zeta′-Au<sub>5</sub>Sn, uniaxial [0001] strain of +1.5%; TASK; computed band gap 0.00 eV [observed: unstrained Au5Sn (R32): band gap = 0 eV (a metal, no gap)]
ordered In<sub>0.8</sub>Al<sub>0.2</sub>P (I-4m2, No. 119); DFT-LDA; computed band gap 0.77 eV [observed: In0.8Al0.2P (P63mc): band gap = 1.8 eV (nanostructure, 300 K, broad cathodoluminescence peak assigned to the shell)]
Al1 Pt1 Ta1 (F-43m, No. 216), uniaxial [110] strain of -2.4%; M06-2X; computed band gap 3.22 eV
Ba2 C6 Mg1 N6 O6 (R-3, No. 148); HSE06 hybrid DFT; computed band gap 5.75 eV
ordered NbOI<sub>0.5</sub>Br<sub>1.5</sub> (P1, No. 1), +3% uniaxial deformation along [010], cell otherwise fixed; DFT-LDA; computed band gap 0.66 eV
Cl6 Cs1 Li1 Te1 (P312, No. 149), under an applied pressure of 6 GPa; DFT-LDA; computed band gap 1.92 eV
Ti4InC2S (P-6m2); HSE06 hybrid DFT; computed band gap 0.00 eV
Li3 Tl1 (Fm-3m, No. 225), +1% (111) biaxial strain; DFT (PBEsol); computed band gap 0.00 eV
TaAs<sub>2</sub> (tantalum diarsenide) (C2/m, No. 12); r2SCAN meta-GGA; computed band gap 0.00 eV
Cu3 Sn1 (P6<sub>3</sub>/mmc, No. 194), +1.5% (11-20) biaxial strain; r2SCAN+rVV10; computed band gap 0.00 eV [observed: unstrained Cu3 Sn1 (phase not stated): band gap = 0 eV (a metal, no gap)]
Bi1 Li2 P1 Sr2 (P-6m2, No. 187); DD-r2SCANH; computed band gap 1.63 eV
Hg3 Se2 Sn1 Te2 (Fmm2, No. 42), cell parameters taken from SnPb<sub>3</sub>Se<sub>2</sub>Te<sub>2</sub>; M06-SX; computed band gap 0.00 eV
MgV<sub>2</sub>O<sub>6</sub> (magnesium metavanadate) (C2/m, No. 12); HSE06 hybrid DFT (remark: doubtful: this method may have relaxed the cell to another structure than the given one); computed band gap 4.19 eV
wurtzite-stannite Ag<sub>2</sub>ZnSiS<sub>4</sub>, +2% biaxial strain parallel to (001), zero out-of-plane strain; DFT (PBEsol); computed band gap 1.21 eV [observed: unstrained Ag2ZnSiS4 (monoclinic, Pc): band gap = 3.28 eV (direct)]
LaSc5O9 (Cm), -2.4% uniaxial strain along [010]; CAM-B3LYP+SOC; computed band gap 7.83 eV
KAuTe2 (P4/mbm); M08-SO; computed band gap 2.79 eV
O1 Sc2 Ti1 (P6<sub>3</sub>/mmc, No. 194), cell parameters taken from Sc<sub>2</sub>ZrO; HSE06 hybrid DFT; computed band gap 0.00 eV
Cu1 N1 V3 (Pm-3m, No. 221); HSE06 hybrid DFT; computed band gap 0.00 eV
ordered Mg<sub>0.5</sub>Zn<sub>0.5</sub>GeAs<sub>2</sub> (I-4, No. 82); HSEsol; computed band gap 1.21 eV
Au3 K1 Na2 P1 Sb1 (R3m, No. 160), +0.8% (0001) biaxial strain; SOGGA11-X; computed band gap 2.24 eV
Ga1 Mn1 Ni2 (Fm-3m, No. 225); HSE06 hybrid DFT; computed band gap 0.00 eV [observed: Ga1 Mn1 Ni2 (phase not stated): band gap = 0 eV (metallic, no gap)]
hexagonal zinc telluride (P6<sub>3</sub>mc, No. 186), uniaxial [11-20] strain of -0.75%; HSE06 hybrid DFT; computed band gap 2.23 eV [observed: ZnTe (P63mc): band gap = 2.3 eV (nanostructure, micro-photoluminescence of single nanowires at room temperature)]
Ba2YAlO5 (Imma), on the lattice of Ba2InAlO5; SCAN+rVV10; computed band gap 3.45 eV
Ba2 O9 Sr1 Ti3 (P3m1, No. 156); DSH; computed band gap 4.69 eV
ordered ZrS<sub>0.5</sub>Se<sub>1.5</sub> (C2/m, No. 12); r2SCAN+rVV10; computed band gap 0.70 eV
ordered Cs<sub>0.5</sub>Na<sub>0.5</sub>MgAs (P4mm, No. 99); RS-DDH; computed band gap 1.60 eV
Au1 Lu3 O6 (P-1, No. 2); HSE12; computed band gap 4.23 eV
Ca1 Cr4 Mn1 Se8 (F-43m, No. 216), uniaxial [111] strain of -1%; r2SCAN meta-GGA; computed band gap 0.85 eV
H2 K1 Pd1 Rb1 (I4mm, No. 107); r2SCAN meta-GGA; computed band gap 1.26 eV
InAl3P3As (Pmm2), at 3 GPa; r2SCAN meta-GGA; computed band gap 1.65 eV
Ba1 Se4 W1 (I4<sub>1</sub>/amd, No. 141), +2% biaxial strain parallel to (001), zero out-of-plane strain; HSE06 hybrid DFT; computed band gap 1.76 eV
B3 N2 P1 (I-4m2, No. 119), under an applied pressure of 6 GPa; DSH; computed band gap 2.28 eV